Simulation summary

DFT-r2SCAN predicts that PbCd4S5 (C2/m, monoclinic) has a hole mass (harmonic mean over directions) of 0.496 m_e.
EAM (force field) gives Fe3Co4PtNi4 (Pmm2) a volume of 11.3 Å³/atom.
SevenNet-l3i5 (machine-learned potential) gives Sr3Si2P4 (C2/c, monoclinic) (lattice fixed to that of Sr3Si2As4) (remark: without LO-TO splitting) a highest zone-center phonon of 404 cm-1.
DFT (LDA) gives MnFe3Co2Ni2 (Fmmm) (-1% biaxial strain in the (001) plane) a density of states within about 0.2 eV of the Fermi level of 1.170 states/eV per atom, a spin polarisation near the Fermi level of -64.65 % and a largest spin moment on one atom of 3.054 μB.
DFT-PBEsol predicts that gamma′-TiCo3 has a volume of 11.2 Å³/atom. Experimentally, it has a volume of 11.38 Å³/atom (diffraction).
DFT-PBE predicts that ordered Ta0.5Nb0.5MoP2 (P3m1, trigonal) (sheared by +3.6% between the [1-100] and [0001] axes) has a density of states within about 0.2 eV of the Fermi level of 0.458 states/eV per atom, an energy relative to the unstrained cell of 11.05 meV/atom and a shear stress of 6.436 GPa.
B3LYP predicts that Cd3S2Se (P3m1, trigonal) has a calculated smallest direct gap of 1.808 eV.
DFT-PBE gives CoMoSi4 (Cmme, orthorhombic) a volume of 12.9 Å³/atom.
PET-MAD-S 1.6+D3(BJ) (machine-learned potential) gives K5AuPBi (P63mc, hexagonal) (remark: without LO-TO splitting) a highest zone-center phonon of 338 cm-1.
DFT (LDA) predicts that MnO (P42/mmc, tetragonal) (lattice fixed to that of CuO) has a magnetic moment of 1.48 μB/atom.
DFT-PBEsol gives MgZnSi2N4 (P21) (-0.8% uniaxial strain along [100]) a lattice constant a of 5.211 Å, a lattice constant b of 5.025 Å, a lattice constant c of 6.368 Å, a density of 4.021 g/cm³, a mean distance to the nearest neighbour of 1.818 Å and a shortest distance from Mg to its first shell of neighbours of 2.055 Å.
SCAN gives BaCa2Sn3O9 (P4/mmm) an electron effective mass of 0.23 m_e.